Computed values

Ag₅SnSb (P4/mmm), with the lattice vectors of Pt₅SnSb by vdW-DF-cx → average DOS within approximately ±0.2 eV of the Fermi level 0.285 states/eV per atom
L21 TaCo₂Al, (001) in-plane biaxial strain of -1% by PBEsol+SOC → average DOS within approximately ±0.2 eV of the Fermi level 0.506 states/eV per atom, highest spin moment of any atom 0.940 μ_B, largest single-atom μ_orb (magnitude) 0.052 μ_B; vs experiment: unstrained TaCo2Al (Fm-3m): ordered moment 0.75 μB (for Co)
Ca₂YRuO₆ (C2/m) by hybrid DFT (HSE06) (remark: not the ground state) → mass density 4.734 g/cm^3, mean nearest-neighbour distance 2.049 Å, a-axis length 9.648 Å, b-axis length 5.690 Å, cell parameter along the c axis 5.650 Å, conventional-cell β 124.1 degrees
Ga₂B₂NP₃ (P3m1) by DFT (r2SCAN) → mass density 3.905 g/cm^3, mean nearest-neighbour distance 2.022 Å, a-axis length 3.404 Å, cell parameter along the c axis 11.36 Å, average of the 4 shortest interatomic distances from the B site 2.023 Å
Ag₁₅P₄S₁₆Cl₃ (I-43d), (110) in-plane biaxial strain of -3% by DFT (PBEsol) (remark: doubtful: the cells may differ in a second way, such as a distortion that only some of them made, so their differences needn't come from the stated change) → volume 20 Å^3/atom; vs experiment: unstrained Ag15P4S16Cl3 (I-43d): volume 21.49 Å³/atom (diffraction)
SrMg₂Hg₂ (I4/mmm) by HISS → calculated VBM–CBM gap 0.0 eV
Sc₂LiCu₂ (I4/mmm), with the lattice vectors of Sc₂PtCu₂ by DFT (PBEsol) → bulk elastic modulus 86 GPa
C6H3Cl2NO2 (P21/m) by HSE06+D3(BJ) → calculated VBM–CBM gap 3.4 eV